DFT results

Crystal	Symmetry	Case	Functional	Remark	Result	experiment
GaSc<sub>5</sub>Te<sub>4</sub>	No. 87	-	HSE06 hybrid DFT	doubtful: it includes the strain energy of another functional's geometry	formation energy -1.18 eV/atom	-
Fe<sub>4</sub>C<sub>2</sub>AsSe	No. 187	-	r²SCAN+rVV10	-	density of states within about 0.2 eV of the Fermi level 0.566 states/eV per atom; spin polarisation near the Fermi level -32.92 %; largest spin moment on one atom 2.426 μB	-
NaAg3ZrSe2S2	Cmm2	-	DFT-LDA	-	volume 24.2 Å³/atom	-
Ga<sub>2</sub>SeS	No. 160	-1% biaxial strain in the (0001) plane	HSE06@PBE	-	theoretical smallest direct gap 2.352 eV	-
ZrTi<sub>5</sub>CrN<sub>7</sub>	No. 160	-	AM05	doubtful: it includes the strain energy of another functional's geometry	formation energy -1.62 eV/atom	-
CoPd4In	Cmmm	-	r2SCAN meta-GGA	-	density of states within about 0.2 eV of the Fermi level 0.392 states/eV per atom; spin polarisation near the Fermi level -17.46 %; shear modulus (Hill average) 50.16 GPa; Young's modulus (Hill average) 136.3 GPa; largest spin moment on one atom 2.211 μB; Poisson's ratio (Hill average) 0.359	-
AlKSe<sub>2</sub>	No. 122	-	RPA@r²SCAN	-	formation energy -1.34 eV/atom	-
C10H8	P21/c	-	SevenNet-0+D3(BJ) (machine-learned potential)	-	volume 9.0 Å³/atom	volume 9.50 Å³/atom (80 K, diffraction)
A15 Nb<sub>3</sub>Ge	-	-	DFT (PBEsol)	-	volume 16.6 Å³/atom	volume 17.25 Å³/atom (diffraction)
Zn<sub>3</sub>MgSe<sub>4</sub>	No. 115	-	DFT (PBEsol)	-	hole mass (harmonic mean over directions) 0.284 m_e; shear modulus (Hill average) 23.91 GPa; Young's modulus (Hill average) 63.39 GPa; elastic constant C11 101.0 GPa; elastic constant C12 30.10 GPa	-
Sn<sub>2</sub>Rh<sub>3</sub>CoSc<sub>2</sub>	No. 69	+3% uniaxial strain along [100], other dimensions held	r2SCAN meta-GGA	-	density of states within about 0.2 eV of the Fermi level 0.520 states/eV per atom; uniaxial stress, positive in tension 6.069 GPa	-
Au<sub>4</sub>Cu<sub>5</sub>Hf	No. 12	-	r2SCAN meta-GGA	-	density of states within about 0.2 eV of the Fermi level 0.313 states/eV per atom	-
AlCoBa<sub>2</sub>	No. 160	-	HSE06 hybrid DFT	-	volume 35.9 Å³/atom	-
Al<sub>3</sub>Ga<sub>2</sub>InP<sub>6</sub>	No. 156	-	r2SCAN meta-GGA	-	hole mass (harmonic mean over directions) 0.393 m_e; shear modulus (Hill average) 48.69 GPa; Young's modulus (Hill average) 122.7 GPa; elastic constant C11 155.3 GPa; elastic constant C12 55.83 GPa	-
InPt<sub>6</sub>Sb	No. 123	-	DFT (PBEsol)	-	density of states within about 0.2 eV of the Fermi level 0.366 states/eV per atom	-
Ti2TaCr	P4/mmm	-	r2SCAN meta-GGA	-	density of states within about 0.2 eV of the Fermi level 1.349 states/eV per atom; mean Fermi velocity 3.203 10⁵ m/s	-